Calculated properties

* Ag2LaSi2 [I4/mmm]: r²SCAN resistivity at 300 K 14.8 μΩ cm
* CsCl-type CaHg [Pm-3m]: PBEsol resistivity at 300 K 11.1 μΩ cm
* ε-zirconium(II) hydride [I4/mmm]: r²SCAN resistivity at 300 K 15.3 μΩ cm
* HfSc2N [P63/mmc]: r²SCAN resistivity at 300 K 131.8 μΩ cm
* GaIn2Ni3 [P-6m2]: PBEsol resistivity at 300 K 8.4 μΩ cm
* SnZr7 [P4/mmm]: r²SCAN resistivity at 300 K 85.4 μΩ cm
* AlB2-type scandium diboride: r²SCAN resistivity at 300 K 8.7 μΩ cm [measured: resistivity 15 μΩ cm (295 K)]
* hafnium monosilicide (HfSi) [Cmcm]: PBEsol resistivity at 300 K 11.4 μΩ cm
* PaGe [Fm-3m]: PBEsol resistivity at 300 K 14.7 μΩ cm
* Pd2SrP2 [I4/mmm]: r²SCAN resistivity at 300 K 23.6 μΩ cm
* Zr2ScN3 [I4/mmm]: PBEsol resistivity at 300 K 11.9 μΩ cm
* Re2Si [P63/mmc]: PBEsol resistivity at 300 K 38.5 μΩ cm
* La3CaSi4 [Amm2]: PBEsol resistivity at 300 K 78.2 μΩ cm
* TiSiTe [P4/nmm]: r²SCAN resistivity at 300 K 17.5 μΩ cm
* Zn5Sr [P6/mmm]: PBEsol resistivity at 300 K 14.7 μΩ cm
* TlRh2Mg [Fm-3m]: r²SCAN resistivity at 300 K 5.3 μΩ cm